{"formula": "ordered In₀.₂Al₀.₈N", "sg": "I4̄", "xc": "LDA", "theoretical band gap [eV]": 2.98, "experiment": "In0.2Al0.8N (alloy, P63mc): band gap 4.24 eV (film, along c, 300 K, spectroscopic ellipsometry)"}
{"formula": "MgCdSe2", "sg": "Cm", "xc": "r2SCAN", "mean distance from Cd to its 4 nearest neighbours [Å]": 2.654, "mean distance from Mg to its 4 nearest neighbours [Å]": 2.578}
{"formula": "sphalerite (SZn)", "case": "under uniaxial strain of -3% in the [001] direction", "xc": "PBEsol", "energy relative to the unstrained cell [meV/atom]": 3.294, "uniaxial stress, positive in tension [GPa]": -1.614}
{"formula": "LaCo2Ga2", "sg": "I4/mmm", "xc": "MACE-MPA-0 (machine-learned potential)", "remark": "without LO-TO splitting", "top optical phonon [cm⁻¹]": 253}